Calculated properties

* tantalum monoboride (Fm-3m): DFT (PBE) calculated band gap 0.00 eV [experimental value: TaB (Cmcm): band gap = 0 eV (a metal, no gap)]
* Ba3Tm4O9 (R3): HSE06 hybrid DFT (remark: 4f levels left out) calculated band gap 5.17 eV
* dibismuth tetroxide (C2/c): HSE06+D3 calculated band gap 2.58 eV [experimental value: optical gap = 2.0 eV (at an unstated temperature)]
* strontium iodate (P3): HSE06+D3 calculated band gap 5.23 eV
* cubic Ag2O (Pn-3m): DFT (PBE) calculated band gap 0.00 eV [experimental value: band gap = 1.46 eV (p-type)]
* HfNAt (Pmmn): HSE06 hybrid DFT calculated band gap 1.94 eV
* Ba5Ti3O11 (Amm2): r2SCAN meta-GGA calculated band gap 2.51 eV
* AgPaF6 (R-3m): r2SCAN meta-GGA calculated band gap 3.10 eV
* beta-calcium tetrahydroborate (P42/m): r2SCAN meta-GGA calculated band gap 5.68 eV
* RbLiTeO3 (R3): DFT (PBE) calculated band gap 3.97 eV
* Cs3RbTe (Pm-3m), no spin: DFT (PBE) calculated band gap 0.00 eV
* NaAuF2 (R-3m): HSE06 hybrid DFT calculated band gap 2.73 eV